DFT results

LuPtPb (space group P-62m) / r2SCAN meta-GGA / net magnetic moment μ: 0.00 μ_B/atom
LiBeCl₃ (space group Cc) / r²SCAN0 / net magnetic moment μ: 0.00 μ_B/atom
Rb₂Hg₃S₄ (space group Ibam) / r²SCAN+rVV10 / net magnetic moment μ: 0.00 μ_B/atom
W₃MoO₈ (space group P3m1) / r2SCAN meta-GGA / net magnetic moment μ: 0.17 μ_B/atom
Pt₃BrCl₅ (space group C2/m) / r²SCAN+rVV10 / net magnetic moment μ: 0.00 μ_B/atom
FeVS₂ (space group P-3m1) / r2SCAN meta-GGA / net magnetic moment μ: 0.00 μ_B/atom
KCo₂O₄ (space group C2/m) / r2SCAN meta-GGA (remark: the magnetic order is undecided) / net magnetic moment μ: 0.14 μ_B/atom
caesium bromide (CsBr) (space group Cmcm) / HSEsol / net magnetic moment μ: 0.00 μ_B/atom
K3YF6 (space group Fm-3m) / HSE06 hybrid DFT / net magnetic moment μ: 0.00 μ_B/atom
LiAgMnS₂ (space group Fdd2) / BEEF-vdW / net magnetic moment μ: 0.00 μ_B/atom
GdRh₃B₂ (space group P6/mmm) / GGA-PBE / net magnetic moment μ: 1.17 μ_B/atom; vs measured: saturation moment per atom = 1.283 μB
Li₁₀Ni₂₇Sn₃O₄₀ (space group P1) / r²SCAN+U (remark: the magnetic order is undecided) / net magnetic moment μ: 0.05 μ_B/atom